{"compound": "InAlBi2", "space_group": "R-3m", "method": "DFT (LDA)", "bulk modulus [GPa]": 56}
{"compound": "WTa2N3", "space_group": "P-62m", "method": "MACE-MPA-0 (machine-learned potential)", "bulk modulus [GPa]": 352}
{"compound": "Ni7Mn2Fe3", "space_group": "Pmmm", "method": "MACE-MPA-0 (machine-learned potential)", "bulk modulus [GPa]": 175}
{"compound": "Ga2Ba", "space_group": "P4/nmm", "method": "DFT-PBEsol", "bulk modulus [GPa]": 30}
{"compound": "Sr2Ag2AsBi", "space_group": "P-6m2", "method": "PET-MAD-S 1.6 (machine-learned potential)", "bulk modulus [GPa]": 45}
{"compound": "Fe2Co3Au3", "space_group": "P-4m2", "method": "EAM (force field)", "bulk modulus [GPa]": 164}
{"compound": "Cd3Ni", "space_group": "Pm-3m", "system": "fixed PdCd3 cell", "method": "DFT-PBEsol", "bulk modulus [GPa]": 74}
{"compound": "HgCd2SeTe2", "space_group": "Imm2", "method": "Stillinger-Weber (force field)", "bulk modulus [GPa]": 46}
{"compound": "bismuth oxytelluride", "space_group": "I4/mmm", "method": "PET-MAD-S 1.6 (machine-learned potential)", "bulk modulus [GPa]": 72}
{"compound": "Ni2PdPtFe4", "space_group": "Pmm2", "method": "PET-OMat-S (machine-learned potential)", "bulk modulus [GPa]": 148}
{"compound": "Ir3WO8", "space_group": "P2/m", "method": "PET-OMat-S (machine-learned potential)", "bulk modulus [GPa]": 254}
{"compound": "Ga4Sb2AsP", "space_group": "P-42m", "method": "PET-MAD-S 1.6 (machine-learned potential)", "bulk modulus [GPa]": 58}
{"compound": "VTaLi2O6", "space_group": "R-3", "system": "fixed Li2TaAsO6 cell", "method": "DFT-PBE", "bulk modulus [GPa]": 166}
{"compound": "MnCoB2", "space_group": "P21/m", "method": "PET-OMat-S (machine-learned potential)", "bulk modulus [GPa]": 258}
{"compound": "Sc2YN3", "space_group": "P-3m1", "method": "PET-OMat-S (machine-learned potential)", "bulk modulus [GPa]": 178}
{"compound": "WTiAg2O6", "space_group": "R3", "method": "PET-OMAD-S (machine-learned potential)", "bulk modulus [GPa]": 145}
{"compound": "Bi3Al2In", "space_group": "P3m1", "method": "DFT-PBEsol", "bulk modulus [GPa]": 40}
{"compound": "TiZrNb2O8", "space_group": "P-42m", "method": "SevenNet-l3i5+D3(BJ) (machine-learned potential)", "remark": "doubtful: the cell is unstable against strain in DFT", "bulk modulus [GPa]": 191}
{"compound": "Ga3PAs2", "space_group": "Imm2", "method": "MACE-MPA-0 (machine-learned potential)", "bulk modulus [GPa]": 73}
{"compound": "beta-tin nitride", "space_group": "P63/m", "lab value": "Sn3N4 (Fd-3m): bulk modulus = 158 GPa (powder, high-pressure X-ray diffraction in argon)", "method": "PET-OMat-S (machine-learned potential)", "bulk modulus [GPa]": 110}
{"compound": "CeLi2", "space_group": "Fd-3m", "method": "SevenNet-l3i5 (machine-learned potential)", "bulk modulus [GPa]": 19}
{"compound": "SnCSi6", "space_group": "R3m", "method": "MACE-MPA-0 (machine-learned potential)", "bulk modulus [GPa]": 74}
{"compound": "lanthanum yttrium oxide", "space_group": "P3m1", "method": "DFT-PBEsol", "bulk modulus [GPa]": 133}
{"compound": "AlInCu2Te4", "space_group": "I-4", "method": "PBE+D3", "bulk modulus [GPa]": 53}